{"formula": "Ba2VN3", "sg": "Cmce", "xc": "r2SCAN+rVV10", "static relative permittivity": 20}
{"formula": "TlTaBr₅Cl₃", "sg": "P1, triclinic", "xc": "r2SCAN+rVV10", "remark": "without LO-TO splitting", "highest Γ-point phonon frequency [1/cm]": 367}
{"formula": "rutile (TiO₂)", "case": "start: r²SCAN", "xc": "GW (G₀W₀@r2SCAN)", "calculated energy band gap [eV]": 3.4, "experiment": "band gap = 3.0 eV (rutile, bulk)"}
{"formula": "intermetallic NbW", "sg": "Imma, orthorhombic", "xc": "phonons alone in r2SCAN, at 300 K", "r2SCAN electron mean free path at 300 K [nm]": 14.0}
{"formula": "RhAsO", "sg": "Pca2₁, orthorhombic", "xc": "PBE", "total magnetic moment per atom [μB/atom]": 0.0}
{"formula": "YInSe₂ (yttrium indium selenide)", "sg": "R-3m, rhombohedral", "xc": "HSE06", "calculated energy band gap [eV]": 1.2}
{"formula": "Li₃CrO₄ (lithium chromium oxide)", "sg": "P2/c, monoclinic", "xc": "r2SCAN+U", "total magnetic moment per atom [μB/atom]": 0.1}
{"formula": "monoclinic Sr₂CdWO₆", "xc": "r²SCAN", "remark": "without LO-TO splitting", "highest Γ-point phonon frequency [1/cm]": 816, "experiment": "highest zone-centre phonon = 824 cm⁻¹ (powder, Raman)"}